formula, symmetry, system, measured, method, IP [eV]
rutile TiO2, P42/mnm, "(100) surface, 9.2 Å film", TiO2 (P42/mnm): ionisation energy 8.2 eV ((110) face), DFT-PBEsol, 7.7
Sb4S3Te3, -, "neutral S vacancy (3-fold site) in a sheet, 20-atom cell", -, HSE06@PBE, 4.9
hexagonal InS, P63/mmc, "isolated sheet, 2-layer-thick film", -, PBE+D3(BJ), 6.1
LaSi2NbO8, I-4m2, "(100) surface, 3.4 Å film", -, optB88-vdW, 6.8